DFT results

- Ta2NiIrPt2Zn2 [C222]: AM05 density of states within about 0.4 eV of the Fermi level 0.524 states/eV per atom
- tetragonal ordered Hg₀.₇₅Zn₀.₂₅Se [I4̄2m]: DFT (LDA) formation energy -0.3 eV per atom
- NbCoPtSi2 [I-4m2]: hybrid DFT (HSE06) (remark: doubtful: the cells may be in different spin or electronic states, so their differences needn't come from the stated change; without LO-TO splitting) highest zone-center phonon 591 cm⁻¹
- cubic Na₃TeF [Pm3̄m], uniaxial strain ε = +3.6% along [111]: DFT (r2SCAN) energy relative to the unstrained cell 4.373 meV/atom, uniaxial stress, positive in tension 1.883 GPa
- Cs2NaRhCl6 [Fm-3m]: TM hole mass (harmonic mean over directions) 3.249 m_e
- Ba2IrPdO6 [Fm-3m]: TM (remark: not the ground state; doubtful: it includes the strain energy of another functional's geometry) formation energy -1.6 eV per atom
- monoclinic ordered Ti₂BiSb₀.₅As₂.₅ [Pm]: DFT (PBEsol) volume 19 Å³ per atom
- niobium iron antimonide half-Heusler: hybrid DFT (HSE06) calculated band gap 1.3 eV; vs experimental value: band gap = 0.51 eV (at an unstated temperature, from high-temperature transport measurements)
- CsRbHOCl [P1], +1.5% biaxial strain in the (001) plane: DFT (PBEsol) lowest optical phonon at the zone centre (negative if imaginary) 33.70 cm⁻¹
- tetragonal AgCu₃Mg₄Ba₄ [I4mm]: HSE12s density of states within about 0.4 eV of the Fermi level 0.683 states/eV per atom, energy of mixing from BaMgCu and BaMgAg in the P4/nmm structure 3.206 meV/atom
- wurtzite BeO [P63mc], +1% biaxial strain in the (10-10) plane: r2SCAN+D3(BJ) energy relative to the unstrained cell 1.900 meV/atom, mean in-plane stress, positive in tension 5.029 GPa
- orthorhombic Sn₂GaMn₆Si₃ [Cmmm], under 16 GPa: DFT (LDA) magnetic moment 0.1 μB per atom
- orthorhombic ordered Cs₀.₅Rb₀.₅LiZnO₂ [C222]: DFT (r2SCAN) longest distance from Cs to its first shell of neighbours 3.858 Å
- tetragonal ZnRu₃V₂ [P4/mmm]: PBEsol+DMFT largest lasting moment of a d shell in the paramagnet 0.159 μB, largest instantaneous moment of a d shell 1.784 μB, mass enhancement of the quasiparticles 1.230
- hexagonal ZnHf₄C₂S [P6̄m2]: DFT (r2SCAN) formation energy -1.1 eV per atom
- monoclinic Hf₃Se₄Te₂ [C2/m], -4.5% biaxial strain parallel to (100): r2SCAN+D3(BJ) (remark: without LO-TO splitting) highest zone-center phonon 223 cm⁻¹